DFT results

Crystal  Symmetry  Case  Functional  Remark  Result  observed
InB$_3$P$_2$Sb$_2$  Pm  Se dopant on a Sb site (3-fold site), with 25% selenium  PW91  -  electronic DOS in a window of about ±0.4 eV centered on the Fermi energy 0.239 states/eV per atom  -
Ti$_5$C$_2$N$_3$  C2/m  -  DFT (PBEsol)  -  electronic DOS in a window of about ±0.4 eV centered on the Fermi energy 0.320 states/eV per atom  -
ordered Hf$_{0.25}$Zr$_{0.5}$Ti$_{0.25}$N  R3m  -  DFT (PBE)  -  electronic DOS in a window of about ±0.4 eV centered on the Fermi energy 0.362 states/eV per atom  -
lanthanum palladium antimonide (LaPd$_2$Sb$_2$)  P4/nmm  -  r2SCAN meta-GGA  -  electronic DOS in a window of about ±0.4 eV centered on the Fermi energy 0.372 states/eV per atom  -
Hf3Zr2N5  R-3m  neutral Hf-on-Zr antisite, 30-atom cell  AM05  -  electronic DOS in a window of about ±0.4 eV centered on the Fermi energy 0.294 states/eV per atom  -
Ti$_5$Sn$_3$ intermetallic  P6$_3$/mcm  -  DFT (PBEsol)  -  electronic DOS in a window of about ±0.4 eV centered on the Fermi energy 0.908 states/eV per atom  -
AuAg$_9$In$_2$ intermetallic  P4/mmm  Al dopant on an In site, sublattice concentration 1/4  AM05  doubtful  electronic DOS in a window of about ±0.4 eV centered on the Fermi energy 0.292 states/eV per atom  -
WMo2C3  P-6m2  Cr substituting for Mo, 1 in 8  DFT (PBEsol)  -  electronic DOS in a window of about ±0.4 eV centered on the Fermi energy 0.226 states/eV per atom  -
NbSnS2Se2  P3m1  N substituting for S (next to 3 Nb), 1 in 8  PBE+D3(BJ)  -  electronic DOS in a window of about ±0.4 eV centered on the Fermi energy 0.327 states/eV per atom  -
NbMoSe3Te  P3m1  neutral Mo vacancy, 24-atom cell  r²SCAN+rVV10  -  electronic DOS in a window of about ±0.4 eV centered on the Fermi energy 0.762 states/eV per atom  -
tetragonal diiron boride  I4/mcm  -  DFT-LDA  -  electronic DOS in a window of about ±0.4 eV centered on the Fermi energy 0.997 states/eV per atom; spin polarization around the Fermi energy -5.77 %; highest spin moment of any atom 1.595 Bohr magnetons  ordered moment = 1.9 μB (tetragonal CuAl2-type, for Fe)
Na2InAl  I-4m2  -  DFT (PBEsol)  -  electronic DOS in a window of about ±0.4 eV centered on the Fermi energy 0.206 states/eV per atom  -
niobium molybdenum sulfide (NbMoS$_4$)  P$\bar{6}$m2  Bi dopant on a S site (next to 3 Mo), with 25% bismuth  rev-vdW-DF2  -  electronic DOS in a window of about ±0.4 eV centered on the Fermi energy 0.650 states/eV per atom  -
Mo$_2$GaC MAX phase  P6$_3$/mmc  neutral Ga vacancy, 32-atom simulation cell  DFT (PBE)  -  electronic DOS in a window of about ±0.4 eV centered on the Fermi energy 0.581 states/eV per atom  -
Hf$_2$CN  R$\bar{3}$m  neutral C vacancy, 28-atom simulation cell  PW91  -  electronic DOS in a window of about ±0.4 eV centered on the Fermi energy 0.247 states/eV per atom  -
scandium tantalum boride (ScTaB$_4$)  Pmmm  P dopant on a B site (site 1 of 2), with 12.5% phosphorus  DFT (PBEsol)  -  electronic DOS in a window of about ±0.4 eV centered on the Fermi energy 0.279 states/eV per atom  -
TeSe  P4/mmm  -  DFT-LDA  -  electronic DOS in a window of about ±0.4 eV centered on the Fermi energy 0.586 states/eV per atom  -
CoCu$_4$ intermetallic  C2/m  Ni dopant on a Cu site (next to 2 Co and 10 Cu), with 12.5% nickel  WC  -  electronic DOS in a window of about ±0.4 eV centered on the Fermi energy 0.790 states/eV per atom; spin polarization around the Fermi energy -52.42 %; net spin magnetisation per cell 3.161 Bohr magnetons; highest spin moment of any atom 1.469 Bohr magnetons  -
InBP2  R3m  neutral In vacancy, 28-atom cell  r²SCAN+rVV10  -  electronic DOS in a window of about ±0.4 eV centered on the Fermi energy 0.158 states/eV per atom  -
Na2Ti2Sb2O  I4/mmm  neutral Na vacancy, 35-atom cell  DFT (PBE)  doubtful: the average over energy may be far from the value at the Fermi level itself, and can even change the other way  electronic DOS in a window of about ±0.4 eV centered on the Fermi energy 0.484 states/eV per atom  -
ordered K$_{0.25}$Na$_{0.75}$In$_{0.5}$Al$_{0.5}$  P$\bar{4}$m2  -  DFT (PBEsol)  -  electronic DOS in a window of about ±0.4 eV centered on the Fermi energy 0.219 states/eV per atom  -
cubic zirconium nitride  -  neutral N vacancy, 54-atom simulation cell  DFT-LDA  -  electronic DOS in a window of about ±0.4 eV centered on the Fermi energy 0.340 states/eV per atom  -
ruthenium(III) bromide (RuBr$_3$)  P6$_3$/mcm  Te dopant on a Br site, sublattice concentration 1/18  r²SCAN+rVV10  -  electronic DOS in a window of about ±0.4 eV centered on the Fermi energy 0.541 states/eV per atom  -
MgAg$_2$ intermetallic  Immm  Cu dopant on a Mg site, sublattice concentration 1/9  r2SCAN meta-GGA  -  electronic DOS in a window of about ±0.4 eV centered on the Fermi energy 0.265 states/eV per atom  -